Calculations on Mg2O3Zn (I4/mmm) ((001) biaxial strain, ε = -0.8%) with optB88-vdW yield a volume of 10 Å³ per atom. Calculations on Ge5SiSn2 (Ama2) with SevenNet-l3i5+D3(BJ) (machine-learned potential) yield a volume of 25 Å³ per atom. Calculations on FH6NaO6Te (R3) (-0.8% uniaxial deformation along [0001]) with GGA-PBE yield a volume of 10 Å³ per atom. Calculations on HfO8Ti2Zr (Pm) with GGA-PBEsol yield a volume of 19 Å³ per atom. With RPBE, we obtain for ZB InP (-2% uniaxial deformation along [111]) a volume of 27 Å³ per atom. Experimentally, unstrained InP (F-43m) has a volume of 25.27 Å³/atom (diffraction). With SCAN, we obtain for alpha-GaN a volume of 12 Å³ per atom. Experimentally, GaN (P63mc) has a volume of 11.52 Å³/atom (diffraction). Calculations on Ag2AlCo (Fm-3m) with GGA-PBE yield a volume of 15 Å³ per atom. With PBE+D3(BJ), we obtain for wurtzite ClCu (P63mc) (+2% uniaxial deformation along [1-100]) a volume of 19 Å³ per atom. In experiments on unstrained ClCu (P63mc), the volume is 21.25 Å³/atom (diffraction). Calculations on rutile HfO2 with BLYP yield a volume of 13 Å³ per atom. As measured, HfO2 (P21/c) has a volume of 11.53 Å³/atom (diffraction). Calculations on AlCu2InO4 (C2/m) ((001) biaxial strain, ε = +0.5%) with r²SCAN yield a volume of 12 Å³ per atom. Calculations on rhombohedral F3Ni (R-3c) with PET-OMat-S (machine-learned potential) yield a volume of 12 Å³ per atom. Calculations on O2SnZn (P21/m) with PBE+D3(BJ) yield a volume of 15 Å³ per atom.